Computed values

Within PBEsol, Pd3Co11 in P3m1, no. 156 (+2.4% biaxial strain in the (0001) plane, other dimensions held) (remark: doubtful) is found to have a strain energy Es of 20.79 meV per atom.
Within PBE+U, VTa2Co2O8 in C2/c, no. 15 is found to have a formation energy from the elements of -2.56 eV/atom.
β-silicon nitride in P6_3/m, no. 176 (+1% biaxial strain in the (10-10) plane, other dimensions held) was studied in GFN1-xTB (tight binding), where its harmonic average of the effective mass of holes over crystal directions equals 1.691 m_e, its strain energy Es equals 3.197 meV per atom and its average in-plane stress (tensile positive) equals 4.432 GPa.
AgHgAsS3 in Cc was studied in PW91, where its electron effective mass equals 0.56 m_e.
Within PBEsol, Al2PAs in R3m, no. 160 (remark: without LO-TO splitting) is found to have an ω_max(Γ) of 417 cm^-1.
NiCoRu2Si8 in P2/m, no. 10 was studied in LDA, where its near-Fermi-level density of states (DOS, window half-width ≈ 0.4 eV) equals 0.368 states/eV per atom.
Within LAK, Ga5AlNSb5 in Cm (remark: doubtful: it includes the strain energy of another functional's geometry) is found to have a formation energy from the elements of -0.08 eV/atom.
A nanosheet of SnZrS2Se2 (+1% biaxial strain in its plane) was studied in PBEsol, where its IP equals 6.32 eV.
Within r2SCAN, AlScYN3 in Amm2, no. 38 (at 4 GPa) is found to have an atomic volume of 11.8 Å3/atom.
Within PBEsol, Pr2CuO4 (praseodymium cuprate) in I4/mmm, no. 139 is found to have a lattice parameter a of 3.910 Å, a c of 11.71 Å, a density of 7.594 g/cm^3 and a mean nearest-neighbor separation of 2.158 Å. When it is measured, a = 3.95, c = 12.17 Å (tetragonal).
AlIn7P3Sb5 in P3m1, no. 156 (+2.4% biaxial strain in the (0001) plane) was studied in PBEsol, where its lattice parameter a equals 4.486 Å, its c equals 28.54 Å, its density equals 5.117 g/cm^3, its mean nearest-neighbor separation equals 2.662 Å, its shortest Sb–neighbor distance in the first coordination shell equals 2.777 Å and its longest Sb bond length in the first coordination shell equals 2.833 Å.
Within r2SCAN, Nb4Hf3C3N4 in Cm, no. 8 is found to have a lattice parameter a of 10.57 Å, a b lattice parameter of 3.192 Å, a c of 9.499 Å, a density of 10.40 g/cm^3, a mean nearest-neighbor separation of 2.209 Å and a conventional unit cell angle β of 95.54 deg.
MoWSSe3 in P3m1, no. 156 (+1.5% shear strain between [1-100] and [11-20]) was studied in HSE06@PBE, where its calculated minimum direct energy gap equals 2.051 eV.
SiGe in P-6m2, no. 187 was studied in r2SCAN (remark: without LO-TO splitting), where its ω_max(Γ) equals 471 cm^-1. Experiment gives Si0.5Ge0.5 (diamond-type random alloy, Fd-3m) a highest zone-centre phonon of 490 cm⁻¹ (film, 300 K, Raman scattering).
Within PBEsol, ZrNbGe2O8 in P-4m2, no. 115 (at 6 GPa) is found to have a lattice parameter a of 3.431 Å, a c of 10.35 Å, a density of 6.234 g/cm^3, a mean nearest-neighbor separation of 1.938 Å, a shortest O–neighbor distance in the first coordination shell of 1.894 Å and a longest O bond length in the first coordination shell of 1.991 Å.
rocksalt silver(I) chloride in Fm-3m, no. 225 (on the lattice of NaCl) was studied in PBE, where its static dielectric constant ε0 equals 22.2. As measured, unstrained AgCl (cerargyrite, Fm-3m) has a static permittivity of 12.3.
Within PBE, NbTaNa2P4 in C2/m, no. 12 is found to have an atomic volume of 19.2 Å3/atom.
CuSe2O5 (copper diselenite) in C2/c, no. 15 (+1.5% biaxial strain in the (010) plane) was studied in rev-vdW-DF2 (remark: not the ground state), where its largest on-site spin moment equals 0.571 μB, its strain energy Es equals 0.508 meV per atom and its average in-plane stress (tensile positive) equals 0.608 GPa. Measurements on unstrained CuSe2O5 (monoclinic, C2/c) find an ordered moment of 0.52 μB (single crystal, for Cu, 6 K, single-crystal neutron diffraction).
InScY2N4 in P2/m, no. 10 was studied in MACE-MPA-0 (machine-learned potential), where its formation energy from the elements equals -1.26 eV/atom.
Na2CaZrO4 in P1 was studied in PBEsol (remark: doubtful), where its electron effective mass equals 1.25 m_e.
Within PBE+D3(BJ), HfSSe in C2/m, no. 12 (remark: without LO-TO splitting) is found to have an ω_max(Γ) of 310 cm^-1.
GaCaLiAs2 in P3m1, no. 156 (-1.2% biaxial strain in the (0001) plane) was studied in r2SCAN, where its calculated band gap equals 0.00 eV.
Within PBE+D3(BJ), ReMoS2Se2 in Cm, no. 8 is found to have a formation energy from the elements of -0.57 eV/atom.
Within PBE, w-indium(III) nitride (+2.4% biaxial strain in the (0001) plane) is found to have a (0001) out-of-plane strain of -1.764 %.